First-principles data

Crystal, Symmetry, Case, Functional, Remark, Result, experiment
Aurivillius-phase strontium bismuth niobate, "Cmc21, No. 36", -, vdW-DF2, -, formation energy per atom -2.6 eV atom⁻¹, -
CsCl-type CoTi, -, -, vdW-DF-cx, -, incompressibility 177 GPa, bulk modulus = 154 GPa
Ba3V2O8 (barium orthovanadate), "R-3m, No. 166", -, r²SCAN, -, highest zone-center phonon frequency with LO-TO splitting 935 1/cm, -
A15 Nb3Sn, Pm-3n, -, r²SCAN, -, total magnetic moment per atom 0.1 μB/atom, -
chalcopyrite manganese germanium diarsenide, -, -, HSE, -, formation energy per atom -0.2 eV atom⁻¹, -
GdPt2, "Fd-3m, No. 227", -, AM05, -, formation energy per atom -1.1 eV atom⁻¹, "formation enthalpy = -299.9 kJ/mol (powder, direct synthesis calorimetry)"
cotunnite-type PbBr2, Pnma, -, revPBE+D3, -, a-axis length 7.959 Å; length of lattice vector b 4.756 Å; unit-cell edge length c 9.563 Å, "a = 8.068, b = 4.767, c = 9.466 Å (diffraction, on the paper's own axes)"
rock-salt cesium hydride, "Fm-3m, No. 225", -, optB88-vdW, -, G (polycrystalline average) 7.56 GPa; aggregate Young's modulus 18.4 GPa; Poisson coefficient ν in the isotropic approximation 0.219; elastic tensor component C11 28.8 GPa; elastic tensor component C12 2.0 GPa; elastic tensor component C13 2.0 GPa, -
Mn2Nb, "P63/mmc, No. 194", -, BLYP, -, formation energy per atom -0.1 eV atom⁻¹, "formation enthalpy = -45.2 kJ/mol (at 298 K, by drop calorimetry)"
cubic Laves phase Ir2Nd, -, -, B3LYP, -, a-axis length 7.740 Å, a = 7.605 Å (C15 Cu2Mg type)
anatase TiO2, I41/amd, -, vdW-DF3-opt2, without LO-TO splitting, highest phonon wavenumber at q = 0 (without LO–TO splitting) 614 1/cm, "highest zone-centre phonon = 639 cm⁻¹ (anatase, powder, Raman)"
rhodochrosite (manganese(II) carbonate), "R-3c, No. 167", -, revPBE+D3, D3 may have made this false, elastic tensor component C33 114 GPa; elastic tensor component C44 38.8 GPa; elastic tensor component C66 56.6 GPa, "C33 = 133 GPa (Brillouin scattering), C44 = 44.5 GPa (Brillouin scattering), C66 = 66 GPa (Brillouin scattering)"
EuPO4, P21/c, -, optB88-vdW, -, spin moment per Eu atom 6.08 Bohr magnetons, -
Cs3Sb2I9 (cesium antimony iodide), "P-3m1, No. 164", using the r2SCAN-rVV10 relaxed structure, HSE, -, theoretical energy band gap 1.8 eV, band gap = 2.05 eV (layered perovskite)
rhombohedral Sb, R-3m, -, GGA-PBEsol, -, G (polycrystalline average) 31.2 GPa; aggregate Young's modulus 76.1 GPa; Poisson coefficient ν in the isotropic approximation 0.220; elastic tensor component C11 105 GPa; elastic tensor component C12 25.4 GPa; elastic tensor component C13 27.8 GPa, "shear modulus = 20 GPa (trigonal), Young's modulus = 77.9 GPa (as-cast), Poisson's ratio = 0.33 (rhombohedral, polycrystal, derived from measured elastic moduli), C11 = 101 GPa (α-As type), C12 = 34.5 GPa (single crystal, 295 K), C13 = 29.2 GPa (single crystal, 295 K)"
erbium aluminum garnet (ErAG), -, -, LAK, -, a-axis length 12.005 Å, a = 11.962 Å (garnet)
scheelite-type potassium periodate, -, -, r2SCAN0, -, a-axis length 5.723 Å; unit-cell edge length c 12.348 Å, "a = 5.76, c = 12.66 Å (H0_4 type)"
Rb2ZrF6 (rubidium hexafluorozirconate), "P-3m1, No. 164", -, BLYP, -, highest zone-center phonon frequency with LO-TO splitting 546 1/cm, -
gamma-CuI, F-43m, -, MS2, -, incompressibility 44 GPa, "bulk modulus = 36.6 GPa (powder, high-pressure neutron diffraction)"
GaSb (gallium antimonide), -, -, r²SCAN, -, binding energy per atom relative to free atoms 2.91 eV atom⁻¹, cohesive energy = 2.96 eV per atom (heats of formation)
inverse spinel copper(II) ferrite, "Imma, No. 74", -, HSE, -, theoretical direct gap E_g^dir 2.65 eV, -
B3Cd4GdO10, "Cm, No. 8", with r2SCAN cell and atomic positions, CAM-B3LYP, -, theoretical direct gap E_g^dir 6.92 eV, -
W5B21, P63/m, -, vdW-DF2, -, incompressibility 258 GPa, -
helvine (Be3Mn4O12SSi3), -, -, LAK, -, spin moment per Mn atom 4.09 Bohr magnetons, -
rock-salt PbSe, Fm-3m, -, optB88-vdW, -, Γ-point TO mode frequency 42.3 1/cm, zone-centre TO phonon = 5.4 meV (far-infrared reflection)
Mo2C, Pbcn, -, optB88-vdW, -, average volume per atom 13 Å³ per atom, -
Cl3CsIn, "I4/m, No. 87", -, PBE0, -, theoretical direct gap E_g^dir 3.81 eV, "optical gap = 2.9 eV (charge-ordered distorted double perovskite, 300 K, optical absorbance in diamond anvil cell)"
calcite-type GaBO3, R-3c, on the r2SCAN structure, an optimally tuned hybrid with spin-orbit coupling, -, theoretical energy band gap 7.5 eV, -
Ba5In4S7Te4, "Imm2, No. 44", -, B3LYP, -, formation energy per atom -1.5 eV atom⁻¹, -
BiO8Se2V, "P21/c, No. 14", -, AM05, -, average volume per atom 14 Å³ per atom, "volume = 13.71 Å³/atom (293 K, diffraction)"
Magnéli phase O9V5, -, -, BLYP, -, spin moment per V atom 1.28 Bohr magnetons, -
double perovskite cesium sodium iron chloride, -, -, GGA-PBEsol, the highest of several, ω_LO(q → 0) 286 1/cm, -